| Compound | Symmetry | System | Functional | Remark | Result | measured |
|---|---|---|---|---|---|---|
| monoclinic Cr₃S₄ | - | - | PBE | not the ground state | net magnetic moment μ 1.35 μB per atom | - |
| BaAgVF6 | P-31c | - | PBE+U | - | net magnetic moment μ 0.22 μB per atom | - |
| Cd₂BaP₂ | P3̄m1, no. 164 | - | HSE06@PBE | - | calculated band gap Eg 1.33 eV | band gap 1.46 eV (powder, photoluminescence) |
| Pb3S2Se | I4/mmm | +2.4% biaxial strain in the (001) plane, other dimensions held | PBE | - | CBM effective mass 0.16 m₀ | - |
| Cu₄MgS₄Se | R3m, no. 160 | - | PET-OMat-S (machine-learned potential) | - | lowest zone-center optical phonon frequency (negative if imaginary) 28.15 cm-1 | - |
| In₇P₆As | Imm2, no. 44 | - | PBE | doubtful: the gap is so narrow that the bands may be inverted | CBM effective mass 0.02 m₀ | - |
| Nb₂BiCsO₇ | P4/mmm, no. 123 | - | MACE-MPA-0 (machine-learned potential) | - | volume 16.3 A^3/atom | - |
| ordered In₀.₂₅Ga₀.₇₅P | R3m, no. 160 | -1.2% [11̄00] uniaxial strain | GFN1-xTB (tight binding) | - | volume 23.0 A^3/atom | - |
| ordered Mo₀.₅W₀.₅N | Pmm2, no. 25 | - | LDA | - | D_calc 13.00 g/cc; mean NN distance 2.148 angstrom; a 2.828 angstrom; lattice parameter b 2.834 angstrom; unit-cell parameter c 4.907 angstrom; avg. NN distance at the Mo site (6 neighbors) 2.171 angstrom | - |
| GaP | P6₃/mmc, no. 194 | - | r2SCAN | - | calculated smallest direct gap 1.176 eV | GaP (zincblende, F-43m): smallest direct gap 2.78 eV (300 K) |
| GeSi₂N₄ | Imma, no. 74 | - | PBE | - | calculated band gap Eg 1.85 eV | - |
| PbSnCdCl₆ | P312, no. 149 | - | PBEsol | without LO-TO splitting | highest Γ-point phonon frequency 250 cm-1 | - |
| Ru7Si4 | P-6m2 | on the lattice of Ni7Si4 | PBE | - | average DOS within approximately ±0.4 eV of the Fermi level 0.853 states/eV per atom | - |
| CSiO₄ | P2₁, no. 4 | - | PBE | - | volume 11.0 A^3/atom | - |
| InGa2AlSb4 | Pmm2 | - | PBEsol | - | volume 30.1 A^3/atom | - |
| AuPd₇Gd₆ | R3̄, no. 148 | - | PBE+U | - | E_f -0.84 eV per atom | - |
| TiN | - | +1% [110] uniaxial strain | PET-OMAD-S (machine-learned potential) | - | volume 9.3 A^3/atom | unstrained TiN (Fm-3m): volume 9.51 Å³/atom (diffraction) |
| ordered AlAs₀.₅Sb₀.₅ | P4̄m2, no. 115 | +1% [110] uniaxial strain | PBEsol | - | strain energy 0.503 meV atom⁻¹; stress along the uniaxial loading direction (positive for tension) 0.634 GPa | - |
| Mn₃CoLi₂O₈ | R3m, no. 160 | - | PBEsol | - | net magnetic moment μ 0.43 μB per atom | - |
| Ti₂NbTaSi₄ | Pmmm, no. 47 | at 2.5 gigapascals | r2SCAN | - | volume 14.9 A^3/atom | - |
| HfGeO₄ | I4₁/a, no. 88 | at 20 gigapascals | optB88-vdW | - | calculated smallest direct gap 4.944 eV | - |
| rock-salt CsF | Fm-3m | - | rVV10 | - | volume 26.8 A^3/atom | volume 27.11 Å³/atom (diffraction) |
| famatinite (Cu₃SbS₄) | - | -0.75% (001) biaxial strain | MACE-MPA-0 (machine-learned potential) | - | volume 19.8 A^3/atom | unstrained Cu3SbS4 (I-42m): volume 19.55 Å³/atom (diffraction) |
| Ni₂Pt₃Co | C2/m, no. 12 | +0.75% (001) biaxial strain | EAM (force field) | - | volume 12.8 A^3/atom | - |
| GaAs | P6₃/mmc, no. 194 | - | RPBE | - | average DOS within approximately ±0.2 eV of the Fermi level 0.479 states/eV per atom; relative energy vs. the sphalerite-type polymorph 377.6 meV atom⁻¹ | - |
| GeSi3 | Pm | -4.5% biaxial strain in the (001) plane, other dimensions held | PBE | - | ⟨σ∥⟩ (tension positive) -11.46 GPa | - |
| Pb₂NCl | R3̄m, no. 166 | at 2 gigapascals | PBE | - | ΔV/V0 -3.454 % | - |
| Al₃CuNiCo | Cmcm, no. 63 | - | PBEsol | - | E_f -0.33 eV per atom | - |
| ordered AlP₀.₆As₀.₄ | Imm2, no. 44 | - | PBEsol | - | orientationally averaged effective hole mass (harmonic average) 0.408 m₀; VRH shear modulus G 43.20 GPa; isotropic Young's modulus in the Voigt–Reuss–Hill (VRH) scheme 110.0 GPa; Voigt-Reuss-Hill Poisson ratio ν_VRH 0.273; estimated Vickers hardness (empirical correlation) 6.523 GPa | - |
| Pb3Hg3Zn2Se8 | Cmm2 | - | LDA | - | orientationally averaged effective hole mass (harmonic average) 0.597 m₀ | - |
| PbMgO₂ | P4mm, no. 99 | - | HSE06@PBE | - | calculated smallest direct gap 3.229 eV | - |
| GaMn₂CrN | Pmm2, no. 25 | - | SevenNet-l3i5 (machine-learned potential) | - | volume 10.9 A^3/atom | - |